First-principles data

C₈H₆N₂S₆ (P2₁/c); r²SCAN+D3(BJ); volume: 13.4 Å³/atom [lab value: volume = 13.60 Å³/atom (150 K, diffraction)]
ordered YSc₀.₅Al₀.₅N₂ (Pmmm); PET-MAD-S 1.6 (machine-learned potential); volume: 12.6 Å³/atom
MgNb2S4 (Pnnm); SOGGA; volume: 17.4 Å³/atom
AlCuPt (Imma); MACE-MPA-0 (machine-learned potential); volume: 13.7 Å³/atom
cubic Br₆Rb₂Te; DFT-r2SCAN; volume: 35.6 Å³/atom
C₄Cl₆ (R-3m), pressure: 4.5 GPa; r²SCAN+D4; volume: 17.8 Å³/atom
Ba4CuO5 (I4/m); DFT-r2SCAN; volume: 18.6 Å³/atom
ordered Cd₀.₆₂₅Zn₀.₃₇₅S₀.₈₇₅Te₀.₁₂₅ (Cm); Stillinger-Weber (force field); volume: 23.9 Å³/atom
Cd2Hg2STe3 (P3m1), -0.5% biaxial strain in the (0001) plane; PBE0-1/3+SOC; volume: 32.1 Å³/atom
FePdSb (P4/nmm), ↑↑ spin arrangement; DFT (LDA); volume: 15.6 Å³/atom
S₂Sc₆Se₂Te₅ (C2/m); PET-OMAD-S+D3(BJ) (machine-learned potential); volume: 24.3 Å³/atom
B₁₂Zr (Fm-3m); TM; volume: 7.6 Å³/atom [lab value: volume = 7.82 Å³/atom (293 K, diffraction)]
AsIn₃Sb₂ (P-3m1), under uniaxial strain of +1.6% in the [0001] direction; DFT-r2SCAN; volume: 26.6 Å³/atom
Ti6CrMn5 (Cmmm); DFT-r2SCAN (remark: doubtful); volume: 14.1 Å³/atom
Fe₃Ni₅ (P4/mmm); EAM (force field); volume: 11.2 Å³/atom
Ba2SiTeSe3 (P21/m); DFT-r2SCAN; volume: 32.4 Å³/atom
Al₂CdTe₄ (P-42m); DFT-PBEsol; volume: 31.7 Å³/atom
O₂S₃Sr₂Y₂ (C2/m); MACE-MPA-0 (machine-learned potential); volume: 22.6 Å³/atom
CoMn₁₄V (P4/mmm); DFT-PBEsol; volume: 10.5 Å³/atom
ordered Mg₀.₅Cd₀.₅S₀.₈₇₅Se₀.₁₂₅ (P3m1); PET-OMat-S+D3(BJ) (machine-learned potential); volume: 24.2 Å³/atom
GeSiTi (Fdd2), under uniaxial strain of +2% in the [100] direction; DFT-r2SCAN; volume: 15.1 Å³/atom
Al₆As₃GaP₄ (R3m); DFT-r2SCAN; volume: 21.5 Å³/atom
EuSe₂ (Immm); DFT-PBEsol; volume: 25.7 Å³/atom
Li2Ta2SeO3 (P3m1); DFT-HSE06; volume: 11.5 Å³/atom